Calculations on trigonal Al6P5N (space group P31m) with PBEsol yield a computed band gap of 1.4 eV.
With revPBE, we obtain for Ni (space group Fm-3m) a net magnetic moment of 0.6 μB/atom. In the lab, Ni (Fm-3m) shows a saturation moment per atom of 0.6 μB (bulk value).
Calculations on chalcopyrite CuGaSe2 (space group I-42d) (-1.5% biaxial strain in the (001) plane) with PBE yield a computed band gap of 0.3 eV. Measurements on unstrained CuGaSe2 (chalcopyrite, I-42d) find a band gap of 1.67 eV.
Calculations on cubic Sr2ZnMoO6 (space group Fm-3m) (+1% uniaxial strain along [001]) with HSE03 yield a computed band gap of 3.2 eV. Experimentally, unstrained Sr2ZnMoO6 (I4/m) has a band gap of 2.7 eV (powder, diffuse reflectance).
Calculations on trigonal Cd6S2Se3Te (space group P3m1) with Stillinger-Weber (force field) yield a shear modulus (Hill average) of 30.57 GPa, a Young's modulus (Hill average) of 76.95 GPa, an elastic constant C11 of 94.07 GPa, an elastic constant C12 of 33.35 GPa, an elastic constant C13 of 30.36 GPa and an elastic constant C33 of 102.2 GPa.
With PET-MAD-S 1.6 (machine-learned potential), we obtain for α-quartz SiO2 (space group P3_221) (+2.4% biaxial strain in the (0001) plane, other dimensions held) an energy relative to the unstrained cell of 4.266 meV/atom and a mean in-plane stress, positive in tension of 2.142 GPa.
Calculations on orthorhombic GaAlNAs (space group Pmm2) with PBEsol (remark: doubtful) yield a density of states within about 0.2 eV of the Fermi level of 0.160 states/eV per atom.
With PBEsol, we obtain for 6H-SiC (space group P63mc) (started as P63mc (form 2)) (remark: without LO-TO splitting) a highest zone-center phonon frequency of 936 cm-1. In the lab, SiC (3C (zinc blende), F-43m) shows a highest zone-centre phonon of 797.5 cm⁻¹ (292 K, FTIR reflectance).